Relaxed structures from a DFT study of Pt on Hf's site in HfS2 (P-3m1)

They can include metastable forms and reference structures, such as a clean host or a free molecule. Learned potentials proposed many of the starting structures, and made any amorphous part.

A periodic cell (Hf17PtS36, charge -2), relaxed in r2SCAN+rVV10 with forces of up to 0.13 eV/Å left:
54
Lattice="10.8913 0 0 5.4457 9.4321 0 0 0 11.7602" pbc="T T T"
Pt 10.851 0.084 0.032
Hf 10.901 6.309 0.05
Hf 8.948 9.423 0.002
Hf 9.131 3.109 0.18
Hf 12.603 3.108 0.179
S 7.11 8.398 1.333
S 14.612 8.408 1.345
S 5.431 5.258 1.368
S 8.997 5.35 1.407
S 12.764 5.342 1.41
S 10.863 8.418 1.417
S 3.631 2.076 1.478
S 7.217 2.071 1.472
S 10.871 2.421 1.751
S 5.439 7.335 4.441
S 9.072 7.34 4.439
S 12.704 7.34 4.439
S 1.81 1.041 4.457
S 5.441 1.042 4.454
S 9.07 1.045 4.461
S 3.624 4.178 4.456
S 7.257 4.173 4.455
S 10.88 4.178 4.469
Hf 1.81 3.135 5.897
Hf 5.441 3.127 5.903
Hf 9.074 3.139 5.905
Hf 3.628 6.279 5.87
Hf 7.247 6.273 5.864
Hf 10.887 6.292 5.864
Hf 9.067 9.427 5.886
Hf 12.703 9.43 5.883
Hf 16.33 9.426 5.883
S 3.625 2.083 7.333
S 7.249 2.079 7.335
S 10.887 2.085 7.326
S 5.441 5.235 7.305
S 9.068 5.243 7.31
S 12.704 5.238 7.309
S 7.253 8.372 7.305
S 10.883 8.379 7.313
S 14.513 8.375 7.31
S 5.434 7.015 10.038
S 5.418 1.031 10.338
S 9.084 7.364 10.3
S 12.677 7.362 10.292
S 1.676 1.056 10.409
S 9.146 1.071 10.399
S 3.54 4.099 10.366
S 7.302 4.088 10.36
S 10.873 4.179 10.412
Hf 3.717 6.33 11.594
Hf 7.18 6.29 11.587
Hf 7.329 0.008 11.748
Hf 5.404 3.118 11.728

A periodic cell (Hf35PtS72, charge -2), relaxed in r2SCAN+rVV10:
108
Lattice="10.8913 -6.2881 -5.8801 0 12.5762 -5.8801 10.8913 6.2881 5.8801" pbc="T T T"
S 3.623 10.506 -7.354
S 18.15 10.507 -7.356
S 9.087 1.059 -7.321
S 12.683 1.061 -7.32
S 7.252 4.209 -7.314
S 10.886 4.21 -7.314
S 14.518 4.209 -7.314
S 5.427 7.34 -7.303
S 16.342 7.34 -7.3
S 9.066 7.352 -7.295
S 12.704 7.351 -7.296
S 7.239 10.48 -7.3
S 10.884 10.484 -7.272
S 14.53 10.481 -7.3
S 10.884 -2.11 -7.239
Pt 10.874 -6.175 -5.86
Hf 10.884 0.001 -5.85
Hf 9.067 3.147 -5.888
Hf 12.704 3.149 -5.886
Hf 16.329 3.145 -5.879
Hf 3.609 6.313 -5.851
Hf 7.241 6.305 -5.872
Hf 10.886 6.298 -5.876
Hf 14.527 6.304 -5.871
Hf 18.164 6.314 -5.851
Hf 5.387 9.447 -5.87
Hf 9.053 9.449 -5.854
Hf 12.717 9.448 -5.856
Hf 16.385 9.45 -5.87
Hf 9.173 -3.199 -5.706
Hf 12.594 -3.197 -5.705
S 7.256 2.107 -4.462
S 14.514 2.108 -4.461
S 9.065 5.248 -4.451
S 3.567 8.414 -4.483
S 18.203 8.415 -4.484
S 1.66 11.543 -4.545
S 5.388 11.534 -4.461
S 16.379 11.537 -4.462
S 20.099 11.543 -4.538
S 9.046 -0.955 -4.414
S 12.722 -0.954 -4.414
S 10.885 2.128 -4.447
S 5.443 5.236 -4.441
S 12.703 5.249 -4.449
S 16.326 5.238 -4.442
S 7.231 8.396 -4.44
S 10.885 8.391 -4.438
S 14.54 8.397 -4.442
S 9.05 11.547 -4.446
S 12.719 11.547 -4.448
S 10.885 -3.787 -4.111
S 10.887 16.386 -1.729
S 9.046 13.532 -1.463
S 12.722 13.528 -1.462
S 5.392 1.049 -1.424
S 9.051 1.036 -1.429
S 12.715 1.036 -1.431
S 16.374 1.049 -1.427
S 1.688 1.079 -1.377
S 20.071 1.083 -1.383
S 3.567 4.169 -1.389
S 7.232 4.186 -1.434
S 10.885 4.188 -1.439
S 14.537 4.186 -1.436
S 18.201 4.169 -1.39
S 5.442 7.343 -1.433
S 9.066 7.332 -1.429
S 12.702 7.33 -1.431
S 16.327 7.344 -1.435
S 7.254 10.476 -1.415
S 10.883 10.45 -1.431
S 14.514 10.476 -1.415
Hf 9.167 15.76 -0.17
Hf 12.608 15.752 -0.171
Hf 3.466 0.001 -0.008
Hf 7.193 0.004 0.001
Hf 10.884 0.004 0.004
Hf 14.575 0.005 -0.001
Hf 18.299 0.003 -0.011
Hf 5.383 3.132 -0.009
Hf 9.053 3.133 -0.019
Hf 12.716 3.132 -0.02
Hf 16.384 3.131 -0.01
Hf 3.601 6.264 -0.022
Hf 7.242 6.277 -0.005
Hf 10.885 6.28 -0.003
Hf 14.527 6.277 -0.007
Hf 18.169 6.263 -0.023
Hf 9.063 9.429 0.009
Hf 12.704 9.428 0.007
Hf 16.332 9.432 0.001
Hf 10.881 12.572 -0.023
S 7.238 2.101 1.423
S 10.885 2.099 1.401
S 14.529 2.101 1.423
S 5.428 5.241 1.424
S 9.067 5.23 1.42
S 12.703 5.229 1.419
S 16.34 5.239 1.422
S 7.249 8.373 1.438
S 10.884 8.37 1.433
S 14.519 8.372 1.436
S 9.083 11.517 1.445
S 12.686 11.518 1.441
S 10.885 14.684 1.365
S 3.619 2.065 1.473
S 18.149 2.065 1.472

A periodic cell (Hf17PtS36), relaxed in HSE06 with forces of up to 0.12 eV/Å left:
54
Lattice="10.8913 0 0 5.4457 9.4321 0 0 0 11.7602" pbc="T T T"
Pt 0.004 0.001 0.002
Hf 7.302 0 0
Hf 9.088 3.143 0
Hf 3.653 6.308 0.002
Hf 10.91 6.299 0.002
Hf 9.047 9.417 0
S 10.885 1.984 1.384
S 3.62 2.088 1.42
S 7.268 2.096 1.425
S 5.452 5.242 1.428
S 9.087 5.245 1.433
S 12.716 5.24 1.43
S 7.156 8.43 1.387
S 10.897 8.393 1.427
S 14.633 8.442 1.396
S 9.073 1.053 4.449
S 3.637 4.189 4.448
S 7.256 4.185 4.449
S 10.893 4.186 4.438
S 9.073 7.338 4.446
S 12.713 7.337 4.44
S 1.818 1.052 4.452
S 5.45 1.059 4.453
S 5.446 7.333 4.454
Hf 3.633 0.004 5.881
Hf 7.263 0 5.879
Hf 10.889 0.003 5.879
Hf 1.818 3.148 5.879
Hf 5.444 3.149 5.892
Hf 9.077 3.147 5.879
Hf 3.63 6.283 5.881
Hf 7.26 6.279 5.881
Hf 10.897 6.284 5.869
S 3.628 2.098 7.321
S 7.264 2.095 7.317
S 10.893 2.102 7.308
S 5.444 5.245 7.324
S 9.085 5.243 7.309
S 12.703 5.242 7.312
S 7.263 8.38 7.304
S 10.893 8.376 7.305
S 14.521 8.379 7.308
S 5.449 1.037 10.34
S 3.627 4.198 10.334
S 7.263 4.192 10.326
S 10.891 4.201 10.327
S 9.082 7.328 10.328
S 12.722 7.34 10.33
S 1.715 0.992 10.371
S 9.187 1.003 10.377
S 5.46 7.452 10.381
Hf 5.441 3.138 11.757
Hf 12.686 3.13 11.758
Hf 7.266 6.293 11.758

A periodic cell (Hf17PtS36, charge -1, net moment 1 μB), relaxed in HSE06:
54
Lattice="10.8913 0 0 5.4457 9.4321 0 0 0 11.7602" pbc="T T T"
Pt 0.003 0 -0.001
Hf 10.909 6.307 0.036
Hf 9.01 9.422 0.01
Hf 9.114 3.134 0.084
Hf 12.652 3.115 0.094
S 7.247 2.089 1.446
S 5.45 5.242 1.392
S 9.05 5.29 1.43
S 12.752 5.288 1.424
S 7.166 8.402 1.373
S 10.901 8.405 1.429
S 14.628 8.419 1.366
S 3.646 2.084 1.452
S 10.886 2.176 1.544
S 9.079 1.05 4.449
S 3.634 4.189 4.449
S 7.263 4.189 4.448
S 10.894 4.191 4.447
S 5.449 7.336 4.446
S 9.077 7.338 4.442
S 12.711 7.339 4.442
S 1.819 1.05 4.45
S 5.448 1.051 4.45
Hf 0.002 0 5.88
Hf 7.265 0.001 5.879
Hf 1.816 3.144 5.883
Hf 5.449 3.144 5.886
Hf 9.08 3.145 5.883
Hf 3.634 6.289 5.877
Hf 7.263 6.288 5.877
Hf 10.893 6.289 5.874
Hf 9.077 9.431 5.881
S 3.631 2.094 7.318
S 7.265 2.094 7.318
S 10.893 2.096 7.314
S 5.448 5.242 7.313
S 9.08 5.243 7.312
S 12.708 5.244 7.311
S 7.264 8.382 7.311
S 10.894 8.381 7.31
S 14.523 8.383 7.31
S 5.457 7.257 10.215
S 5.441 1.03 10.331
S 3.592 4.142 10.335
S 7.293 4.143 10.329
S 9.096 7.345 10.316
S 12.7 7.35 10.31
S 1.715 1.013 10.392
S 9.177 1.031 10.386
S 10.895 4.189 10.37
Hf 5.434 3.126 11.724
Hf 3.693 6.315 11.666
Hf 7.228 6.299 11.676
Hf 7.332 0.013 11.75

A periodic cell (Hf17PtS36, charge -2), relaxed in HSE06:
54
Lattice="10.8913 0 0 5.4457 9.4321 0 0 0 11.7602" pbc="T T T"
Hf 7.392 0.008 -0.001
Hf 10.924 6.304 0.049
Hf 8.993 9.422 0.007
Hf 9.167 3.13 0.197
Hf 12.633 3.107 0.189
S 5.466 5.261 1.342
S 7.154 8.354 1.338
S 14.658 8.362 1.346
S 12.811 5.349 1.394
S 9.02 5.362 1.398
S 10.91 8.409 1.421
S 3.676 2.064 1.473
S 7.247 2.066 1.473
S 10.901 2.498 1.769
S 5.457 1.043 4.441
S 3.627 4.181 4.436
S 7.285 4.18 4.439
S 5.456 7.342 4.43
S 9.097 7.339 4.439
S 12.712 7.337 4.436
S 1.825 1.053 4.451
S 9.088 1.052 4.452
S 10.901 4.193 4.472
Hf 3.637 0 5.877
Hf 1.824 3.147 5.895
Hf 5.454 3.14 5.87
Hf 9.091 3.145 5.898
Hf 3.644 6.282 5.856
Hf 7.267 6.284 5.853
Hf 10.904 6.288 5.883
Hf 5.457 9.431 5.877
Hf 12.72 9.431 5.875
S 3.647 2.092 7.317
S 7.262 2.091 7.314
S 10.903 2.088 7.323
S 5.458 5.236 7.278
S 9.073 5.248 7.313
S 12.732 5.247 7.316
S 7.271 8.377 7.3
S 10.901 8.386 7.31
S 14.533 8.376 7.3
S 5.467 6.905 9.955
S 5.461 1.01 10.343
S 9.125 7.365 10.282
S 12.7 7.37 10.281
S 1.685 1.02 10.444
S 9.231 1.044 10.44
S 3.558 4.073 10.355
S 7.354 4.066 10.352
S 10.905 4.17 10.407
Hf 3.741 6.333 11.563
Hf 7.195 6.322 11.555
Hf 5.451 3.128 11.702
Pt 5.453 9.352 11.744

A periodic cell (Hf17PtS36, charge +2), relaxed in HSE06:
54
Lattice="10.8913 0 0 5.4457 9.4321 0 0 0 11.7602" pbc="T T T"
Hf 5.492 3.119 0.087
Hf 10.922 6.271 0.051
S 12.844 5.172 1.288
S 3.513 2.113 1.381
S 9.099 5.19 1.43
S 5.386 5.322 1.377
S 7.215 8.384 1.403
S 10.945 8.389 1.436
S 7.196 2.133 1.49
S 10.415 1.454 1.622
S 14.814 9.116 1.633
S 3.632 4.197 4.443
S 10.882 4.181 4.439
S 9.073 7.345 4.433
S 12.716 7.358 4.441
S 1.804 1.05 4.453
S 5.453 1.051 4.458
S 9.061 1.063 4.512
S 7.267 4.192 4.459
S 5.442 7.355 4.455
Hf 0.005 0.005 5.927
Hf 3.625 0.008 5.879
Hf 7.246 0 5.933
Hf 12.707 3.147 5.878
Hf 5.443 3.15 5.885
Hf 9.074 3.164 5.931
Hf 3.633 6.294 5.88
Hf 7.26 6.299 5.877
Hf 10.895 6.291 5.857
S 3.627 2.099 7.327
S 10.902 2.112 7.341
S 5.448 5.249 7.327
S 12.7 5.248 7.314
S 9.082 5.268 7.329
S 7.274 8.382 7.328
S 10.874 8.373 7.329
S 14.519 8.377 7.34
S 7.249 2.107 7.353
S 3.723 4.158 10.121
S 1.776 0.952 10.274
S 5.453 1.089 10.338
S 7.229 4.144 10.324
S 9.133 7.31 10.331
S 5.523 7.397 10.257
S 9.227 0.965 10.394
S 10.869 4.106 10.384
S 12.77 7.4 10.381
Hf 1.996 3.169 11.485
Hf 3.722 6.156 11.499
Hf 7.202 0.064 11.723
Hf 8.987 3.15 11.718
Hf 7.288 6.322 11.745
Pt 5.54 9.358 11.666
Hf 9.025 9.398 11.755

A periodic cell (Hf17PtS36), relaxed in DD-RSH-CAM:
54
Lattice="10.8913 0 0 5.4457 9.4321 0 0 0 11.7602" pbc="T T T"
Pt 0.004 0.001 0
Hf 7.301 0.009 0
Hf 9.086 3.138 0.001
Hf 3.658 6.306 0.002
Hf 7.259 6.293 -0.001
Hf 10.906 6.296 0.005
Hf 9.047 9.425 0
S 10.886 1.982 1.388
S 3.625 2.091 1.43
S 7.265 2.101 1.435
S 5.453 5.235 1.437
S 9.08 5.241 1.439
S 12.718 5.238 1.434
S 7.157 8.432 1.39
S 10.898 8.396 1.431
S 14.633 8.443 1.398
S 1.818 1.048 4.443
S 9.076 1.049 4.443
S 5.447 1.054 4.447
S 3.636 4.19 4.447
S 7.258 4.19 4.447
S 10.893 4.187 4.434
S 5.447 7.335 4.444
S 9.073 7.339 4.434
S 12.712 7.339 4.434
Hf 0.001 0 5.88
Hf 3.63 0 5.88
Hf 7.264 0.001 5.879
Hf 1.816 3.142 5.88
Hf 5.446 3.144 5.893
Hf 9.078 3.143 5.88
Hf 3.633 6.29 5.88
Hf 7.262 6.289 5.88
Hf 10.893 6.288 5.867
S 3.628 2.094 7.327
S 7.266 2.093 7.326
S 10.892 2.098 7.316
S 5.447 5.245 7.327
S 9.082 5.242 7.313
S 12.703 5.242 7.312
S 7.263 8.383 7.316
S 10.893 8.379 7.313
S 14.522 8.384 7.316
S 5.449 1.038 10.329
S 3.628 4.196 10.326
S 7.264 4.192 10.321
S 10.893 4.197 10.325
S 9.079 7.332 10.327
S 12.722 7.342 10.331
S 1.713 0.99 10.362
S 9.189 1.001 10.368
S 5.46 7.453 10.372
Hf 5.441 3.136 11.755
Hf 12.69 3.125 11.759

A periodic cell (Hf17PtS36, charge -1, net moment 1 μB), relaxed in DD-RSH-CAM with forces of up to 0.10 eV/Å left:
54
Lattice="10.8913 0 0 5.4457 9.4321 0 0 0 11.7602" pbc="T T T"
Pt 0.003 0 0.001
Hf 7.34 0.001 0
Hf 10.906 6.302 0.038
Hf 9.005 9.426 -0.001
Hf 9.123 3.139 0.105
Hf 12.648 3.115 0.102
S 7.245 2.085 1.448
S 5.449 5.25 1.384
S 9.041 5.303 1.436
S 12.756 5.292 1.426
S 7.156 8.403 1.365
S 10.892 8.404 1.429
S 14.628 8.413 1.378
S 3.648 2.083 1.452
S 10.888 2.201 1.576
S 1.818 1.046 4.444
S 5.448 1.048 4.447
S 9.08 1.045 4.445
S 3.632 4.191 4.447
S 7.263 4.19 4.45
S 10.895 4.192 4.449
S 5.447 7.34 4.438
S 9.076 7.342 4.439
S 12.712 7.34 4.437
Hf 0.004 -0.001 5.88
Hf 3.629 0.001 5.883
Hf 7.267 0 5.878
Hf 1.817 3.138 5.884
Hf 5.447 3.139 5.885
Hf 9.082 3.139 5.885
Hf 3.636 6.293 5.876
Hf 7.258 6.295 5.875
Hf 10.894 6.294 5.875
S 3.631 2.092 7.324
S 7.264 2.092 7.321
S 10.895 2.092 7.32
S 5.448 5.24 7.313
S 9.078 5.243 7.31
S 12.711 5.242 7.311
S 7.264 8.386 7.317
S 10.893 8.386 7.313
S 14.525 8.386 7.314
S 5.456 7.231 10.187
S 5.452 1.025 10.332
S 3.584 4.143 10.335
S 7.303 4.13 10.327
S 9.102 7.346 10.307
S 12.689 7.347 10.304
S 1.716 1.02 10.385
S 9.188 1.031 10.398
S 10.894 4.186 10.37
Hf 5.434 3.129 11.721
Hf 3.69 6.321 11.657
Hf 7.226 6.298 11.656

A periodic cell (Hf17PtS36, charge -2), relaxed in DD-RSH-CAM:
54
Lattice="10.8913 0 0 5.4457 9.4321 0 0 0 11.7602" pbc="T T T"
Hf 8.993 9.421 0.006
Hf 10.924 6.303 0.051
Hf 9.165 3.129 0.199
Hf 12.633 3.105 0.191
S 5.466 5.259 1.342
S 7.154 8.353 1.335
S 14.661 8.364 1.341
S 12.813 5.348 1.398
S 9.018 5.363 1.402
S 10.911 8.409 1.425
S 3.677 2.063 1.475
S 7.244 2.066 1.476
S 10.901 2.498 1.776
S 5.457 1.043 4.438
S 1.825 1.053 4.449
S 3.626 4.181 4.433
S 7.286 4.18 4.436
S 5.456 7.343 4.426
S 9.097 7.339 4.436
S 12.711 7.337 4.434
S 9.088 1.052 4.45
S 10.901 4.192 4.47
Hf 3.638 0 5.877
Hf 1.823 3.147 5.897
Hf 5.454 3.141 5.869
Hf 9.091 3.145 5.899
Hf 3.644 6.282 5.855
Hf 7.267 6.284 5.852
Hf 10.904 6.288 5.883
Hf 5.457 9.431 5.877
Hf 12.72 9.43 5.875
S 3.647 2.092 7.319
S 7.262 2.09 7.317
S 10.903 2.087 7.326
S 5.458 5.237 7.28
S 9.073 5.249 7.316
S 12.733 5.248 7.319
S 7.272 8.377 7.302
S 10.901 8.386 7.313
S 14.533 8.376 7.303
S 5.467 6.909 9.955
S 5.46 1.009 10.338
S 7.355 4.063 10.348
S 9.128 7.362 10.28
S 12.697 7.368 10.279
S 1.69 1.024 10.441
S 9.229 1.046 10.439
S 3.555 4.071 10.352
S 10.904 4.169 10.408
Hf 3.739 6.33 11.561
Hf 7.198 6.319 11.554
Hf 5.45 3.128 11.7
Pt 5.457 9.366 11.747
Hf 7.39 0.008 11.758

A periodic cell (Hf17PtS36, charge +2), relaxed in DD-RSH-CAM with forces of up to 0.13 eV/Å left:
54
Lattice="10.8913 0 0 5.4457 9.4321 0 0 0 11.7602" pbc="T T T"
Hf 5.491 3.117 0.089
Hf 10.921 6.273 0.051
S 12.847 5.17 1.282
S 3.511 2.109 1.38
S 9.1 5.19 1.429
S 5.386 5.324 1.374
S 7.21 8.388 1.398
S 10.945 8.39 1.437
S 7.198 2.132 1.491
S 10.417 1.452 1.615
S 14.818 9.12 1.626
S 10.878 4.189 4.44
S 9.07 7.345 4.428
S 12.709 7.357 4.441
S 1.809 1.044 4.463
S 5.456 1.051 4.457
S 9.059 1.063 4.511
S 3.635 4.199 4.452
S 7.266 4.192 4.455
S 5.449 7.349 4.459
Hf 0.004 0 5.93
Hf 3.636 0 5.881
Hf 5.451 3.147 5.886
Hf 9.071 3.171 5.931
Hf 12.701 3.151 5.879
Hf 7.268 6.293 5.877
Hf 10.888 6.296 5.859
Hf 14.52 6.302 5.881
Hf 12.687 9.428 5.935
S 3.627 2.098 7.321
S 10.896 2.109 7.339
S 5.447 5.253 7.324
S 9.086 5.27 7.337
S 12.695 5.254 7.313
S 7.279 8.379 7.328
S 10.877 8.369 7.338
S 14.516 8.382 7.345
S 7.256 2.103 7.354
S 3.724 4.155 10.116
S 1.773 0.946 10.275
S 5.45 1.09 10.339
S 7.224 4.143 10.323
S 9.133 7.312 10.329
S 5.525 7.407 10.259
S 9.229 0.962 10.4
S 10.868 4.109 10.384
S 12.767 7.4 10.378
Hf 1.996 3.165 11.481
Hf 3.723 6.158 11.493
Hf 7.201 0.063 11.724
Hf 8.986 3.15 11.717
Hf 7.288 6.322 11.744
Pt 5.54 9.362 11.665
Hf 9.026 9.396 11.755
